{"formula": "cubic Al1 Cr4 Cu1 S8", "sg": "F-43m, cubic", "xc": "DFT-PBE", "lattice parameter along the a axis [Å]": 9.964, "ρ [g/cc]": 3.726, "mean nearest-neighbour (NN) spacing [Å]": 2.321, "shortest S–X distance (X in the first shell) [Å]": 2.296, "distance from S to its farthest first-shell neighbor [Å]": 2.453, "lab value": "a = 9.903 Å (cubic breathing pyrochlore (A-site ordered spinel), 25 K, powder XRD)"}
{"formula": "La2LuAlO6", "sg": "R-3", "case": "-1.5% biaxial strain in the (0001) plane", "xc": "DFT-PBE", "lattice parameter along the a axis [Å]": 5.631, "c-axis length [Å]": 13.85, "ρ [g/cc]": 7.543, "mean nearest-neighbour (NN) spacing [Å]": 2.040, "shortest Lu–X distance (X in the first shell) [Å]": 2.157, "distance from Lu to its farthest first-shell neighbor [Å]": 2.157}
{"formula": "hexagonal H6 La1 O6 Y1", "sg": "P-6, hexagonal", "case": "(0001)-plane biaxial strain: +1.2%", "xc": "DFT-r2SCAN", "lattice parameter along the a axis [Å]": 6.490, "c-axis length [Å]": 3.645, "ρ [g/cc]": 4.120, "mean nearest-neighbour (NN) spacing [Å]": 1.185, "shortest La–X distance (X in the first shell) [Å]": 2.548, "distance from La to its farthest first-shell neighbor [Å]": 2.568}
{"formula": "MnZnO2", "sg": "P-6m2", "xc": "DFT-PBEsol", "remark": "not the ground state", "lattice parameter along the a axis [Å]": 3.551, "c-axis length [Å]": 4.369, "ρ [g/cc]": 5.301, "mean nearest-neighbour (NN) spacing [Å]": 2.050}
{"formula": "ScGe2SbSe5", "sg": "P3m1", "xc": "rev-vdW-DF2", "lattice parameter along the a axis [Å]": 3.961, "c-axis length [Å]": 15.98, "ρ [g/cc]": 5.406, "mean nearest-neighbour (NN) spacing [Å]": 2.744}
{"formula": "monoclinic Nb2 O8 Ti1 V1", "sg": "Cm, monoclinic", "case": "uniaxial [001] strain of +0.75%", "xc": "DFT (LDA)", "lattice parameter along the a axis [Å]": 12.26, "cell parameter along the b axis [Å]": 3.845, "c-axis length [Å]": 6.575, "ρ [g/cc]": 4.637, "mean nearest-neighbour (NN) spacing [Å]": 1.878, "shortest Ti–X distance (X in the first shell) [Å]": 1.760}
{"formula": "orthorhombic Al3 As2 P1", "sg": "Cmc21, orthorhombic", "case": "uniaxial [010] strain of +1.5%", "xc": "DFT-PBEsol", "lattice parameter along the a axis [Å]": 11.80, "cell parameter along the b axis [Å]": 6.953, "c-axis length [Å]": 6.480, "ρ [g/cc]": 3.269, "mean nearest-neighbour (NN) spacing [Å]": 2.403, "shortest P–X distance (X in the first shell) [Å]": 2.374}
{"formula": "tetragonal Mg1 Mn1 Te2", "sg": "P-4m2, tetragonal", "xc": "DFT-PBE", "lattice parameter along the a axis [Å]": 4.519, "c-axis length [Å]": 6.395, "ρ [g/cc]": 4.253, "mean nearest-neighbour (NN) spacing [Å]": 2.747, "shortest Te–X distance (X in the first shell) [Å]": 2.725, "distance from Te to its farthest first-shell neighbor [Å]": 2.812}
{"formula": "rhombohedral Li1 Na1 Nb2 Se6", "sg": "R32, rhombohedral", "case": "under an applied pressure of 1.5 GPa", "xc": "DFT-PBE", "lattice parameter along the a axis [Å]": 6.891, "c-axis length [Å]": 16.83, "ρ [g/cc]": 4.964, "mean nearest-neighbour (NN) spacing [Å]": 2.560, "shortest Se–X distance (X in the first shell) [Å]": 2.528, "distance from Se to its farthest first-shell neighbor [Å]": 2.787}
{"formula": "monoclinic Li2 Nb1 O6 Ta1", "sg": "C2, monoclinic", "case": "uniaxial [001] strain of +0.5%", "xc": "DFT-PBEsol", "lattice parameter along the a axis [Å]": 5.041, "cell parameter along the b axis [Å]": 9.593, "c-axis length [Å]": 5.069, "ρ [g/cc]": 5.323, "mean nearest-neighbour (NN) spacing [Å]": 1.978, "shortest O–X distance (X in the first shell) [Å]": 1.950}
{"formula": "CrVSe2Te2", "sg": "P-6m2", "xc": "rev-vdW-DF2", "lattice parameter along the a axis [Å]": 3.362, "c-axis length [Å]": 13.30, "ρ [g/cc]": 6.584, "mean nearest-neighbour (NN) spacing [Å]": 2.570, "shortest Se–X distance (X in the first shell) [Å]": 2.469, "distance from Se to its farthest first-shell neighbor [Å]": 2.469}
{"formula": "rutile vanadium dioxide", "case": "uniaxial [001] strain of -1.2%", "xc": "DFT-PBEsol", "lattice parameter along the a axis [Å]": 4.555, "c-axis length [Å]": 2.773, "ρ [g/cc]": 4.788, "mean nearest-neighbour (NN) spacing [Å]": 1.901, "shortest O–X distance (X in the first shell) [Å]": 1.901, "distance from O to its farthest first-shell neighbor [Å]": 1.920, "lab value": "unstrained VO2 (rutile type, P42/mnm): a = 4.551, c = 2.851 Å; unstrained VO2 (tetragonal, P42/mnm): density 4.65 g/cm³ (theoretical density)"}
{"formula": "hexagonal Cr1 Nb1 Si1", "sg": "P-62m, hexagonal", "xc": "DFT-PBE", "lattice parameter along the a axis [Å]": 6.641, "c-axis length [Å]": 3.315, "ρ [g/cc]": 6.807, "mean nearest-neighbour (NN) spacing [Å]": 2.482, "shortest Cr–X distance (X in the first shell) [Å]": 2.365, "distance from Cr to its farthest first-shell neighbor [Å]": 2.922, "lab value": "a = 6.598, c = 3.359 Å (Fe2P type, X-ray diffraction), density 6.6 g/cm³ (Fe2P type, direct density measurement)"}
{"formula": "alpha-Ta5Si3", "sg": "I4/mcm", "case": "-0.5% biaxial strain in the (110) plane", "xc": "DFT-r2SCAN", "lattice parameter along the a axis [Å]": 6.526, "c-axis length [Å]": 11.81, "ρ [g/cc]": 13.06, "mean nearest-neighbour (NN) spacing [Å]": 2.552, "shortest Ta–X distance (X in the first shell) [Å]": 2.555, "distance from Ta to its farthest first-shell neighbor [Å]": 3.199, "lab value": "unstrained Ta5Si3 (I4/mcm): density 13.06 g/cm³ (given as specific gravity); unstrained Ta5Si3 (β, W5Si3 type, I4/mcm): a = 9.88, c = 5.06 Å"}
{"formula": "tetragonal Ni1 P1 Ti4", "sg": "P4/mcc, tetragonal", "xc": "DFT-PBEsol", "lattice parameter along the a axis [Å]": 5.928, "c-axis length [Å]": 4.885, "ρ [g/cc]": 5.439, "mean nearest-neighbour (NN) spacing [Å]": 2.512, "shortest Ni–X distance (X in the first shell) [Å]": 2.442, "distance from Ni to its farthest first-shell neighbor [Å]": 2.547}
{"formula": "orthorhombic lithium disilicate", "sg": "Ccc2, orthorhombic", "xc": "DFT-PBEsol", "lattice parameter along the a axis [Å]": 5.833, "cell parameter along the b axis [Å]": 14.69, "c-axis length [Å]": 4.793, "ρ [g/cc]": 2.427, "mean nearest-neighbour (NN) spacing [Å]": 1.687, "shortest Si–X distance (X in the first shell) [Å]": 1.591, "lab value": "a = 5.82, b = 14.625, c = 4.781 Å (powder, transmission XRD in a capillary, on the paper's own axes), density 2.454 g/cm³ (orthorhombic)"}
{"formula": "tin disulfide", "case": "two-dimensional crystal", "xc": "DFT-PBE", "lattice parameter along the a axis [Å]": 3.699, "mean nearest-neighbour (NN) spacing [Å]": 2.598, "geometric thickness (center to center of the outermost atoms) [Å]": 2.958, "shortest Sn–X distance (X in the first shell) [Å]": 2.598, "distance from Sn to its farthest first-shell neighbor [Å]": 2.598}
{"formula": "rhombohedral Hg1 Sb2 Si1", "sg": "R3m, rhombohedral", "xc": "DFT-PBE", "lattice parameter along the a axis [Å]": 4.508, "c-axis length [Å]": 21.98, "ρ [g/cc]": 6.079, "mean nearest-neighbour (NN) spacing [Å]": 2.673, "shortest Sb–X distance (X in the first shell) [Å]": 2.579, "distance from Sb to its farthest first-shell neighbor [Å]": 2.876}
{"formula": "GeSi3O8", "sg": "Fmm2", "xc": "DFT-r2SCAN", "lattice parameter along the a axis [Å]": 5.317, "cell parameter along the b axis [Å]": 12.73, "c-axis length [Å]": 12.99, "ρ [g/cc]": 2.152, "mean nearest-neighbour (NN) spacing [Å]": 1.613, "shortest Si–X distance (X in the first shell) [Å]": 1.595}
{"formula": "Ba2TiSnO6", "sg": "Fm-3m", "case": "at 8 GPa", "xc": "DFT-PBEsol", "lattice parameter along the a axis [Å]": 7.986, "ρ [g/cc]": 7.005, "mean nearest-neighbour (NN) spacing [Å]": 2.134, "shortest Ti–X distance (X in the first shell) [Å]": 1.949, "distance from Ti to its farthest first-shell neighbor [Å]": 1.949, "relative change in volume ΔV/V0 [%]": -4.261}
{"formula": "monoclinic Pt1 Te4 V1", "sg": "P2/m, monoclinic", "case": "uniaxial [100] strain of -2.4%", "xc": "PBE+D3(BJ)", "lattice parameter along the a axis [Å]": 5.489, "cell parameter along the b axis [Å]": 3.855, "c-axis length [Å]": 6.895, "ρ [g/cc]": 8.608, "mean nearest-neighbour (NN) spacing [Å]": 2.690, "shortest Te–X distance (X in the first shell) [Å]": 2.674}
{"formula": "trigonal ordered HgS0.5Te0.5", "sg": "P3m1, trigonal", "case": "(0001)-plane biaxial strain: -0.5%", "xc": "DFT-PBEsol", "lattice parameter along the a axis [Å]": 4.359, "c-axis length [Å]": 7.240, "ρ [g/cc]": 7.817, "mean nearest-neighbour (NN) spacing [Å]": 2.614, "shortest Te–X distance (X in the first shell) [Å]": 2.771, "distance from Te to its farthest first-shell neighbor [Å]": 2.816}
{"formula": "Cr1 Ge1 Te3", "case": "two-dimensional crystal", "xc": "DFT-PBE", "lattice parameter along the a axis [Å]": 6.905, "mean nearest-neighbour (NN) spacing [Å]": 2.615, "geometric thickness (center to center of the outermost atoms) [Å]": 3.449, "shortest Ge–X distance (X in the first shell) [Å]": 2.414, "distance from Ge to its farthest first-shell neighbor [Å]": 2.629}
{"formula": "tetragonal Cu1 Ge1 In1 S4", "sg": "I-4, tetragonal", "case": "(001)-plane biaxial strain: -1.2%", "xc": "DFT-PBE", "lattice parameter along the a axis [Å]": 5.562, "c-axis length [Å]": 10.37, "ρ [g/cc]": 3.927, "mean nearest-neighbour (NN) spacing [Å]": 2.306, "shortest In–X distance (X in the first shell) [Å]": 2.505, "distance from In to its farthest first-shell neighbor [Å]": 2.505, "lab value": "unstrained Cu1 Ge1 In1 S4 (tetragonal): density 4.09 g/cm³ (calculated from X-ray cell)"}